Simulation summary

[DFT (PBEsol)] zincblende gallium antimonide: orientation-averaged phonon thermal conductivity at room temperature = 32.05 W/mK, directionally averaged lattice thermal conductivity at room temperature without isotope scattering = 32.91 W/mK; vs observed: thermal conductivity 40 W/(m K) (300 K)